First-principles data

GFN1-xTB (tight binding) gives Pt an average volume per atom of 17.3 Å³ per atom. Experiment gives Pt (Fm-3m) a volume of 15.09 Å³/atom (diffraction).
PET-OMAD-S (machine-learned potential) predicts that trigonal MgCdHgTe3 [P3m1] has an incompressibility of 37 GPa.
HSE06 predicts that tetragonal SrY2Ta2O9 [I4/mmm] (at p = 4 GPa) has a computed minimum direct band gap of 3.763 eV.
MACE-MPA-0+D3(BJ) (machine-learned potential) gives cubic HfNiGe [F-43m] (biaxially strained by +1% in the (001) plane) a lowest q = 0 optical phonon frequency ν_opt (minus sign if imaginary) of 181.1 cm-1.
PBE predicts that hexagonal ScFe3Mn3Sn6 [P6mm] (biaxially strained by -0.75% in the (0001) plane) has a spin polarization near the Fermi level of -24.72 %, a largest atomic spin magnetic moment of 2.453 Bohr magnetons, an E_strain of 1.757 meV/atom and a mean in-plane stress (negative in compression) of -1.773 GPa.
LDA gives WMoO4 [Cm] (at 4.5 GPa) a directionally averaged hole effective mass (harmonic mean) of 0.370 m0.
PBEsol predicts that orthorhombic SnGeSi2O8 [Pmmm] (biaxially strained by +3% in the (001) plane) has a cell parameter a of 2.956 Å, a cell parameter along the b axis of 6.418 Å, a cell parameter along the c axis of 6.247 Å, a mass density of 5.263 g/cm³, an average nearest-neighbour interatomic distance of 1.871 Å and a shortest Si–neighbor distance in the first coordination shell of 1.800 Å.
HSE06 gives tetragonal PbSrTi2O6 [P4/mmm] (at p = 5 GPa) a computed minimum direct band gap of 2.750 eV.
r²SCAN+D3(BJ) gives tetragonal MgZnCl4 [P-4m2] (+2% [110] uniaxial strain, lateral dimensions fixed) (remark: doubtful) a directionally averaged hole effective mass (harmonic mean) of 1.951 m0.
LDA gives trigonal NiAg9Al2 [P-3m1] (at p = 2.5 GPa) a density of states N(E) averaged over approximately E_F ± 0.4 eV of 0.397 states/eV per atom.
PBE predicts that monoclinic Ti2Ni2GeSi3 [Pm] has an E_f of -0.42 eV atom⁻¹.
PBEsol predicts that trigonal InGaAlP3 [P3m1] (biaxially strained by +2.25% in the (11-20) plane) has a cell parameter a of 4.008 Å, a cell parameter along the c axis of 19.85 Å, a mass density of 3.728 g/cm³, an average nearest-neighbour interatomic distance of 2.413 Å, a shortest Ga–neighbor distance in the first coordination shell of 2.381 Å and a maximum distance from Ga to its first-shell neighbors of 2.447 Å.
revPBE predicts that rhombohedral Mn2NiAuBi2 [R3m] has a magnetization M of 1.50 μ_B/atom.
mBJ predicts that In3GaAsSb3 [Cm] has a computed band gap of 0.38 eV.
PBE+U predicts that Sr2ZrMnO6 [Fm-3m] has an average volume per atom of 12.8 Å³ per atom.
PBEsol predicts that cubic BaTiO3 [Pm-3m] has an electron effective mass of 0.58 m0. Experimentally, BaTiO3 (P4mm) has an electron mass of 6.5 m_e (n-type).
LDA predicts that tetragonal NiFe [P4/mmm] has a magnetization M of 1.40 μ_B/atom. Experiment gives Fe0.5Ni0.5 (alloy, Fm-3m) a saturation moment per atom of 1.69 μB (experimental value quoted from Swartzendruber et al.).
PBE predicts that a sheet of ReMoS2Se2 (remark: doubtful) has a workfunction of 4.07 eV.
PET-MAD-S 1.6+D3(BJ) (machine-learned potential) predicts that orthorhombic YScInN3 [Imm2] (remark: without LO-TO splitting) has a maximum zone-center phonon frequency (no LO-TO splitting) of 544 cm-1.
r2SCAN predicts that tetragonal ThGe2 [I41/amd] has a cell parameter a of 4.039 Å, a cell parameter along the c axis of 16.86 Å, a mass density of 9.112 g/cm³, an average nearest-neighbour interatomic distance of 2.733 Å, a shortest Ge–neighbor distance in the first coordination shell of 2.519 Å and a maximum distance from Ge to its first-shell neighbors of 2.709 Å. Experimentally, it has a = 4.141, c = 14.22 Å (α, x-ray diffraction). Experimentally, ThGe2 (orthorhombic) has a density of 8.64 g/cm³.
MACE-MPA-0 (machine-learned potential) predicts that Ba2RuPbO6 [P4/mmm] has an E_f of -1.83 eV atom⁻¹.
r2SCAN gives rhombohedral MgCdSnGeO6 [R3] (biaxially strained by -1.5% in the (0001) plane) an electron effective mass of 0.26 m0.
PET-OMat-S (machine-learned potential) gives tetragonal Hf5CN4 [I4/mmm] (ε_[110] = -4.5%, uniaxial) an E_strain of 44.30 meV/atom and a uniaxial stress (tension positive) of -29.12 GPa.
LAK gives trigonal Sn2Ge3Pb3 [P3m1] (remark: doubtful) a density of states N(E) averaged over approximately E_F ± 0.2 eV of 0.183 states/eV per atom.